DFT results

Within WC, Cu₃Si₂ in R3̄m is found to have a volume of 12.2 Å3/atom. TaTiN₂ in Cmc2₁ was studied in r²SCAN+SOC, where its calculated band gap equals 0.00 eV. Within HSE06+D3, O1-NiO2 in P-3m1 (+1.6% uniaxial strain along [1-100]) is found to have a cell length a of 2.791 angstrom, a mass density of 4.938 g/cm3, a nearest-neighbor distance averaged over all atoms of 1.848 angstrom, a minimum first-shell distance around Ni of 1.848 angstrom, a maximum first-shell Ni–neighbour separation r_max of 1.858 angstrom and a mean transverse normal strain of -0.449 %. Within evGW0@r²SCAN, SrH₂CaO₂BrCl in Cm (lattice fixed to that of SrH₂PbO₂BrCl) is found to have a calculated direct gap Eg,dir of 7.391 eV. PtS in P42/mmc was studied in B1WC, where its calculated band gap equals 1.61 eV. Experimentally, it has a band gap of 1.4 eV (powder, diffuse reflectance). Within GGA-PBEsol, In3BPSb3 in R3m (on the lattice of In3BAsSb3) is found to have a lowest Γ-point phonon frequency excluding acoustic modes (imaginary reported as negative) of 30.20 cm^-1. LaLuCo₂Si₂ in Imma was studied in r²SCAN+rVV10+SOC, where its near-Fermi-level density of states (DOS, window half-width ≈ 0.4 eV) equals 0.471 states/eV per atom. Within HISS, fluorite-type LaH2 in Fm-3m (+1% biaxial strain in the (110) plane) is found to have a volume of 15.3 Å3/atom. In the lab, unstrained LaH2 (Fm-3m) shows a volume of 15.09 Å³/atom (diffraction). Within mBEEF, Sr₂MgPbS₄ in P2/m is found to have a volume of 25.2 Å3/atom. Sr₆SeTe₃S₂ in C2 was studied in GGA-PBEsol, where its mass density equals 4.579 g/cm3, its nearest-neighbor distance averaged over all atoms equals 3.077 angstrom, its cell length a equals 7.769 angstrom, its unit-cell edge length b equals 13.46 angstrom, its c equals 7.763 angstrom and its interaxial angle β in the conventional cell equals 110.1 deg. Within LMBJ, Cd2Mg2S3Se in Pmm2 is found to have a calculated direct gap Eg,dir of 3.105 eV. WCu₄ in I4/mmm was studied in GGA-PBEsol (remark: without LO-TO splitting), where its maximum zone-center phonon frequency (no LO-TO splitting) equals 251 cm^-1. CsVTe₂ in C2/c was studied in PET-OMat-S (machine-learned potential), where its volume equals 41.9 Å3/atom. Within r²SCAN, BaCu2InSn in I-4m2 is found to have a mass density of 7.006 g/cm3, a nearest-neighbor distance averaged over all atoms of 2.845 angstrom, a cell length a of 4.549 angstrom, a c of 11.41 angstrom and an average distance from the Cu site to its 5 nearest neighbors of 2.722 angstrom. Au₃VS₃Se in R3m was studied in GGA-PBEsol, where its Debye temperature from elastic constants equals 187.0 K. InAuNiSn in P3m1 (-0.75% (112̄0) biaxial strain) was studied in HSEsol+SOC (remark: doubtful), where its ΔE vs. the undeformed cell equals 1.035 meV/atom.